SevenNet-0 (machine-learned potential) predicts that Cd3Zn5S5Se3 (space group Cm) (-0.8% uniaxial strain along [010]) has a volume per atom of 23.5 Å3/atom.
LDA predicts that As2 I3 P5 (space group Cm, No. 8) (at 6 GPa) has a volume per atom of 21.1 Å3/atom.
GGA-PBEsol predicts that Mo1 O12 W3 (space group P4/mmm, No. 123) ((110) plane strained biaxially by +2.4%) has a volume per atom of 14.2 Å3/atom.
SevenNet-l3i5 (machine-learned potential) predicts that Ga2AlAs3 (space group Imm2) (+1% biaxial strain in the (001) plane) (remark: without LO-TO splitting) has a highest-frequency Γ mode without LO–TO splitting of 321 cm⁻¹.
PET-OMat-S (machine-learned potential) predicts that Cs1 Cu1 I3 (space group P6_3/mmc, No. 194) has a volume per atom of 38.8 Å3/atom.
GGA-PBEsol predicts that SnGe4Si (space group Imm2) (+2% biaxial strain in the (001) plane) (remark: doubtful) has an elastic strain energy of 6.273 meV atom⁻¹.
PET-MAD-S 1.6 (machine-learned potential) predicts that aluminum orthotantalate (AlTaO4) (space group C2/m, No. 12) (ε_[010] = -1.5%, uniaxial) has an elastic strain energy of 2.495 meV atom⁻¹ and a uniaxial tensile stress (negative in compression) of -4.572 GPa.
PET-OMAD-S (machine-learned potential) gives Br1 N1 Ni2 (space group P-4m2, No. 115) a lowest q = 0 optical phonon frequency ν_opt (minus sign if imaginary) of 96.62 cm⁻¹.
r²SCAN gives a nanosheet of tungsten(IV) selenide (WSe2) (remark: without LO-TO splitting) a highest-frequency Γ mode without LO–TO splitting of 308 cm⁻¹.
MACE-MPA-0 (machine-learned potential) predicts that Ca1 Fe1 Nd2 O6 (space group R-3, No. 148) has a lowest q = 0 optical phonon frequency ν_opt (minus sign if imaginary) of 112.5 cm⁻¹.
PET-OMat-S (machine-learned potential) gives rutile tin(IV) oxide (space group P4_2/mnm, No. 136) (ε_[001] = -3%, uniaxial) a volume per atom of 12.5 Å3/atom. In experiments on unstrained SnO2 (P42/mnm), the volume is 11.92 Å³/atom (diffraction).
GGA-PBEsol predicts that Ag1 Au3 In2 (space group C2/m, No. 12) has a formation energy of -0.07 eV per atom.
GGA-PBEsol gives In4 P1 Sb3 (space group Cm, No. 8) ((010) plane strained biaxially by +2.4%) a volume per atom of 33.2 Å3/atom.
PET-OMat-S (machine-learned potential) predicts that carborundum (SiC) (space group P6_3mc, No. 186) has a volume per atom of 10.5 Å3/atom. Experimentally, SiC (51-layer polytype, R3m) has a volume of 10.34 Å³/atom (diffraction).
r²SCAN predicts that tr6-calcium disilicide has a formation energy of -0.43 eV per atom. In the lab, it shows a formation enthalpy of -113.4 kJ/mol (6-layer polytype, powder, 298 K, Knudsen effusion mass spectrometry and microbalance).
GGA-PBEsol gives Cd2 Se1 Te1 (space group R-3m, No. 166) a density of states N(E) averaged over approximately E_F ± 0.2 eV of 0.322 states/eV per atom and a mean Fermi speed of 4.889 10⁵ m/s.
MACE-MPA-0 (machine-learned potential) gives Ga1 N2 Sc1 (space group P3m1, No. 156) (constrained to the InGaN2 lattice) a shear modulus (VRH average) of 44.91 GPa, a VRH-averaged elastic modulus E of 115.0 GPa, an elastic stiffness coefficient c11 of 163.0 GPa, an elastic stiffness coefficient c12 of 55.18 GPa, an elastic stiffness coefficient c13 of 46.14 GPa and an elastic stiffness coefficient c33 of 164.9 GPa.
r²SCAN predicts that Na6 Sb2 Zn1 (space group C2/m, No. 12) has a volumetric mass density of 2.976 g/cm³, a mean nearest-neighbor separation of 3.022 Å, a unit-cell edge length a of 9.178 Å, a unit-cell parameter b of 5.288 Å, a c-axis length of 10.73 Å and a ∠(a, c) of the conventional cell of 106.7 °.
HSEsol gives Ba2SrTi3O9 (space group P3m1) (+2% uniaxial strain along [1-100]) a calculated direct gap E_g,dir of 3.805 eV.
GGA-PBEsol predicts that Sr2TiRuO6 (space group I4/m) (+0.8% biaxial strain in the (001) plane) (remark: doubtful: the run may have ended in a false, metastable or unconverged electronic or spin state) has a total magnetic moment per atom of 0.00 μB per atom.
MACE-MPA-0 (machine-learned potential) predicts that Ca1 Mn1 O6 Sr1 Zr1 (space group Pmmm, No. 47) has a lowest q = 0 optical phonon frequency ν_opt (minus sign if imaginary) of -164.8 cm⁻¹.
PBE+D3(BJ) predicts that Cd1 O6 Sn5 (space group Pmm2, No. 25) ((001)-plane biaxial strain: +1%, cell clamped out of plane) (remark: doubtful) has a density of states N(E) averaged over approximately E_F ± 0.4 eV of 0.121 states/eV per atom.
MACE-MPA-0 (machine-learned potential) gives O6 Pb2 Sb1 V1 (space group Amm2, No. 38) (ε_[010] = +1%, uniaxial) an elastic strain energy of 0.786 meV atom⁻¹ and a uniaxial tensile stress (negative in compression) of 1.842 GPa.
GGA-PBE gives Si8 Ti3 Zr1 (space group C222, No. 21) a maximum first-shell bond length around titanium of 2.852 Å.